DFT results

According to PBE+U, cubic FeSrO3 [Pm-3m, no. 221] has a theoretical density of 5.41 g/cm³ and a N(EF) of 0.14 per eV per atom. Experiment gives it a density of 5.488 g/cm³ (perovskite, from unit-cell volume). At the GGA-PBE level, HfSe2 [P-3m1] shows a theoretical density of 6.43 g/cm³, a signed distance to the hull of all other phases (positive above) of -193 meV per atom and a cohesion energy of 5.23 eV atom⁻¹. When HfSe2 (P-3m1) is measured, the density is 7.46 g/cm³. At the r²SCAN+rVV10 level, Cs2AsBrCl4 [I4mm, no. 107] shows a theoretical density of 3.42 g/cm³, a signed distance to the hull of all other phases (positive above) of 42 meV per atom and a cohesion energy of 3.00 eV atom⁻¹. At the r²SCAN level, layered MnLi2O3 [C2/m, no. 12] shows a computed minimum vertical gap between the valence and conduction bands of 2.78 eV. When it is measured, the band gap is 2.17 eV (powder, diffuse reflectance). At the r²SCAN+U fit to orders, mean field level, VTiF6 [P312, no. 149] shows a mean-field TC from exchange constants fitted to the energies of magnetic configurations of 113 K. At the r²SCAN+U level, VCrYO7 [P1, no. 1] (element: Li) shows an average binding energy of interstitial Li of 3.31 eV atom⁻¹, an average Li intercalation voltage of 3.31 V, a volume increase of the Li-filled structure relative to the unfilled host of -3.5 %, a lithium uptake in atoms per formula unit of 1 and an energy of the Li-filled structure relative to competing phases of 134 meV per atom. At the GGA-PBEsol level, Zr3Ca2Li5N7 [R3m, no. 160] shows a formation enthalpy of -1.22 eV atom⁻¹. According to HSE06+D3, Cu3I2Cl [Cmc21, no. 36] has an atomic volume of 23.9 A^3/atom. At the r²SCAN+U level, Fe17Ca6O32 [Cm, no. 8] (remark: the magnetic order is undecided) shows a maximum local magnetic moment of 3.97 μB, a μ_0M_s of 0.42 T and an energy change from FM to the most stable non-FM ordering of -78 meV per magnetic atom. At the r²SCANh level, defect chalcopyrite Ga2CdTe4 shows a total magnetic moment per atom of 0.00 Bohr magnetons per atom. According to HSE, SrLi4As2 [R-3m, no. 166] has an atomic volume of 19.1 A^3/atom. At the r²SCAN level, RhRbF3 [Pm-3m, no. 221] shows a theoretical density of 5.32 g/cm³, a signed distance to the hull of all other phases (positive above) of 153 meV per atom, a cohesion energy of 3.85 eV atom⁻¹ and a N(EF) of 0.12 per eV per atom.